DFT results

Formula	Space group	System	Theory	Remark	Result	measured
Ti2In2N	R-3m	-	DFT-PBEsol	-	resistivity times mean free path, ρλ (in the basal plane) 13.46 10⁻¹⁶ Ω m²; resistivity times mean free path, ρλ (along c) 36.27 10⁻¹⁶ Ω m²; Poisson's ratio (Hill average) 0.286; longitudinal speed of sound in a polycrystal 5.199 km/s; transverse speed of sound in a polycrystal 2.848 km/s; elastic Debye temperature 374.1 K	-
ZnAl2O4 spinel	-	under biaxial strain of -2% in the (110) plane	HSE06+BSE	-	refractive index at 589 nm with excitons 1.824	unstrained ZnAl2O4 (Fd-3m): refractive index = 1.805 (at 589 nm)
zinc-blende AlP	F-43m	-	GFN1-xTB (tight binding)	-	volume 21.5 Å³/atom	-
tetragonal CaLa2Zn	P4mm	-	DFT-r2SCAN	-	resistivity times mean free path, ρλ (in the basal plane) 12.69 10⁻¹⁶ Ω m²; resistivity times mean free path, ρλ (along c) 19.03 10⁻¹⁶ Ω m²	-
Sc3NiAu2	P4/mmm	-	DFT-r2SCAN	-	density of states within about 0.2 eV of the Fermi level 0.656 states/eV per atom; Drude plasma energy (mean over directions) 5.602 eV; Drude plasma energy (in the basal plane) 6.003 eV; Drude plasma energy (along c) 4.699 eV; resistivity times mean free path, ρλ (mean over directions) 9.663 10⁻¹⁶ Ω m²; resistivity times mean free path, ρλ (in the basal plane) 8.711 10⁻¹⁶ Ω m²	-
orthorhombic TaIrAu	Imm2	-	DFT-PBEsol	-	volume 15.9 Å³/atom	-
trigonal PGaSO6	P312	-	DFT (LDA)	doubtful: it includes the strain energy of another functional's geometry	energy of formation -1.34 eV/atom	-
Sr2Mn2OTe2F2	I4/mmm	-1% uniaxial strain along [110]	CHGNet 0.3.0 (machine-learned potential)	without LO-TO splitting	top optical phonon 324 cm-1	-
InAl2P2As	Cm	-	DFT-r2SCAN	-	hole mass (harmonic mean over directions) 0.305 m_e; shear modulus (Hill average) 43.53 GPa; Young's modulus (Hill average) 110.2 GPa; Poisson's ratio (Hill average) 0.266; Vickers hardness (empirical estimate) 6.573 GPa	-
tetragonal Cs2MnF2Cl4	I4/mmm	-	WC	-	mean electron mass 1.29 m_e	-
tetragonal SrCuFeB2	I-4m2	-	DFT-HSE06	-	density of states within about 0.2 eV of the Fermi level 0.311 states/eV per atom; spin polarisation near the Fermi level -8.20 %; largest spin moment on one atom 2.710 μB	-
antimonselite (Sb2Se3)	-	-	HSE06+D3	-	volume 27.6 Å³/atom	volume = 27.09 Å³/atom (diffraction)
tetragonal Ba2AuAlO4	P4/mmm	-	DFT-r2SCAN	-	calculated smallest direct gap 2.344 eV	-
In4GaAs5	I-4	-	rev-vdW-DF2	-	energy of formation -0.21 eV/atom	-
rhombohedral Bi3SbSe2Te4	R3m	uniaxial strain ε = -1.5% along [1-100]	vdW-DF3-opt1	-	calculated smallest direct gap 0.505 eV	-
CdMg4STe4	Imm2	-	DFT-PBEsol	-	volume 31.2 Å³/atom	-
trigonal BaMn2Bi2	P-3m1	-	SCAN	not the ground state	density of states within about 0.2 eV of the Fermi level 0.175 states/eV per atom; spin polarisation near the Fermi level -44.76 %; largest spin moment on one atom 4.441 μB	BaMn2Bi2 (ThCr2Si2-type, I4/mmm): ordered moment = 3.83 μB (single crystal, for Mn, 4 K, single-crystal neutron diffraction)
rhombohedral PtAl4	R-3m	-	EAM (force field)	doubtful: it relaxed to a cell whose proportions differ from the given one's by over 8%	elastic constant C44 35.22 GPa; Poisson's ratio (Hill average) 0.331; longitudinal speed of sound in a polycrystal 4.889 km/s; transverse speed of sound in a polycrystal 2.455 km/s; elastic Debye temperature 326.6 K	-
orthorhombic GeO2	Pna2_1	-	DFT-HSE06	-	lowest optical phonon at the zone centre (negative if imaginary) 88.16 cm⁻¹	-
orthorhombic ordered Al0.5In0.5Sc	Cmcm	cell parameters taken from MgSc2In	r2SCAN+rVV10+SOC	-	calculated band gap 0.00 eV	-
rhombohedral ordered Ba0.5Sr0.5Te	R3m	-	DFT-PBEsol	-	elastic constant C13 21.26 GPa; elastic constant C33 67.55 GPa; elastic constant C44 21.99 GPa; Poisson's ratio (Hill average) 0.275; longitudinal speed of sound in a polycrystal 3.323 km/s; transverse speed of sound in a polycrystal 1.850 km/s	-
orthorhombic PbO2	Pnnm	under 4.5 GPa	DFT (LDA)	-	lowest optical phonon at the zone centre (negative if imaginary) 95.35 cm⁻¹	-
tetragonal V5RuSi2	P-4m2	-	DFT-r2SCAN	-	energy of formation -0.63 eV/atom	-
WRu2Ga	P4/mmm	-	DFT-HSE06	-	volume 13.9 Å³/atom	-
tetragonal RbMg4P2As	P4/mmm	-	DFT-r2SCAN	-	hole mass (harmonic mean over directions) 0.893 m_e	-
AgGaSeTe	I212121	on the lattice of AgInSeTe	DFT-HSE06	-	calculated smallest direct gap 0.962 eV	-
MoAlC	P4/nmm	on the lattice of NbAlC	LAK	-	density of states within about 0.2 eV of the Fermi level 0.464 states/eV per atom	-
orthorhombic Nb2C	Pnnm	-	DFT-r2SCAN	-	electron-phonon coupling constant λ 0.298; electrons' mean free path at 300 K 8.091 nm	-
Ta4V2C3	P3m1	-	DFT-r2SCAN	-	energy of formation -0.64 eV/atom	-
tetragonal MnAu	P4/mmm	-	LDA+SOC	-	net moment 0.00 μB/atom	-
tetragonal CsLi2SeCl	I4mm	-	SCAN+rVV10	-	energy of formation -1.74 eV/atom	-
Zr2AuGa	Cmmm	-	r2SCAN+rVV10	-	density of states within about 0.2 eV of the Fermi level 0.720 states/eV per atom; mean Fermi velocity 4.632 10⁵ m/s	-